At the r2SCAN meta-GGA level, a neutral Cu vacancy (7-fold site) in Ca3Cu7Zn2 (space group C2/m) (36-atom cell) shows a mean radial displacement of the defect's first coordination shell (positive outward) of 0.052 Å and a max. displacement of host atoms of 0.192 Å. According to r2SCAN meta-GGA, VMo2 (space group P21/m, No. 11) has a lattice constant a of 2.708 Å, a b-axis lattice constant of 4.370 Å, a lattice constant c of 7.506 Å, a ρ_calc of 9.078 g/cm^3, an avg. NN distance rNN of 2.600 Å and an angle between the a and c axes of the conventional cell of 90.42 deg. At the r2SCAN meta-GGA level, Rb2MgCl2I2 (space group I4/mmm, No. 139) shows an electron band mass of 0.42 m_0. At the HSE06 hybrid DFT level, a (100) surface slab of K2NaScF6 (about 12 Å thick) shows a computed electronic band gap of 6.89 eV. According to HSE06 hybrid DFT, a neutral vacancy on the titanium sublattice (V_Ti) in Ti3TaC2 (space group R-3m, No. 166) (24-atom cell) has a DOS near EF (about ±0.4 eV) of 0.414 states/eV per atom. According to r2SCAN meta-GGA, HfTaC2 (space group R-3m, No. 166) has a lattice constant a of 3.207 Å and a lattice constant c of 15.78 Å. According to HISS, the (010) surface of Ba2BiSbO6 (space group C2/m) (12.0 Å film) has an electron affinity χ of 2.87 eV. At the DFT (PBEsol) level, arsenic-site lithium (Li_As) in Ag3AsS4 (space group Pmn21, No. 31) (1 in 4) shows a lattice constant a of 7.679 Å, a b-axis lattice constant of 6.635 Å, a lattice constant c of 6.635 Å, a ⟨dNN⟩ (dopant site, 4-fold coordination) of 2.314 Å and a relative variation of the volume per atom of -2.772 %. At the HSE06 hybrid DFT level, monazite-type SrSeO4 shows a lattice constant a of 6.911 Å, a b-axis lattice constant of 7.390 Å, a lattice constant c of 8.674 Å, a ρ_calc of 4.314 g/cm^3, an avg. NN distance rNN of 1.791 Å and an angle between the a and c axes of the conventional cell of 126.7 deg. Measurements on SrSeO4 (P21/c) find b = 7.34 Å (single crystal, single-crystal X-ray diffraction, on the paper's own axes) and a density of 4.25 g/cm³. According to rev-vdW-DF2, TaCrN (space group P31m, No. 157) has a DOS near EF (about ±0.4 eV) of 0.709 states/eV per atom. According to DFT-LDA, the (11-20) facet of BaTaRhO6 (space group P312, No. 149) (7.9 Å film) has an ionisation energy of 5.96 eV. According to SOGGA11, Ag substituting for Pt in MnFe2Pt2Ni (space group P2/m) (1 in 16) has a DOS near EF (about ±0.4 eV) of 1.053 states/eV per atom, a total spin moment ms of the cell of 0.005 Bohr magnetons and a largest single-site spin moment (m_max) of 3.604 Bohr magnetons. At the r2SCAN meta-GGA level, the (001) facet of ZrCuGe (space group Pnma, No. 62) (7.3 Å film) shows an avg. NN distance rNN of 2.573 Å, a slab thickness between the outermost nuclei of 6.225 Å and a shortest interatomic distance d_min of 2.461 Å. According to r2SCAN+SOC, a neutral vacancy on the strontium sublattice (V_Sr) (site 1 of 3) in Sr5Tl3 (space group Fmmm, No. 69) (32-atom cell) has a DOS near EF (about ±0.4 eV) of 0.910 states/eV per atom. At the DD-r2SCANH level, molybdenum-site selenium (Se_Mo) in ε-MoO3 (12.5% Se) shows a computed widest band gap in the vicinity of the Fermi level of 3.660 eV and a computed energy gap between occupied and unoccupied states of 3.660 eV. In the lab, undoped MoO3 (orthorhombic alpha-MoO3, Pnma) shows a band gap of 3.2 eV. At the PET-OMat-S+D3(BJ) (machine-learned potential) level, In6Ga2TeSe7 (space group Cm, No. 8) shows a mean atomic volume of 28.9 Å3/atom.